DFT results

| Compound | Space group | System | Method | Result | experiment |
|---|---|---|---|---|---|
| VReS3Se | P3m1, trigonal | - | PBE+D3(BJ) | calculated density 6.751 g/cm³; average nearest-neighbor distance 2.382 Å; lattice constant a 3.170 Å; c-axis lattice parameter 23.30 Å; ⟨d⟩ from the V site to its 6 NNs 2.366 Å | - |
| AlTaCl8 | P2, monoclinic | - | PBE+D3(BJ) | calculated density 2.951 g/cm³; average nearest-neighbor distance 2.221 Å; lattice constant a 5.671 Å; cell length b 8.088 Å; c-axis lattice parameter 6.034 Å; conventional unit cell angle β 92.09 degrees | - |
| Mo2Al2CN3 | P3m1, trigonal | - | PBE | calculated density 6.382 g/cm³; average nearest-neighbor distance 2.121 Å; lattice constant a 2.862 Å; c-axis lattice parameter 11.00 Å; ⟨d⟩ from the Al site to its 6 NNs 2.109 Å | - |
| body-centered tetragonal Sn | I4/mmm, tetragonal | starting from the Immm structure | PBE | calculated density 7.110 g/cm³; average nearest-neighbor distance 3.317 Å; lattice constant a 3.999 Å; c-axis lattice parameter 3.467 Å; d_min(Sn–any atom) 3.317 Å | a = 3.182, c = 5.831 Å (diffraction); Sn (A5, I41/amd): density 7.3 g/cm³ (298 K) |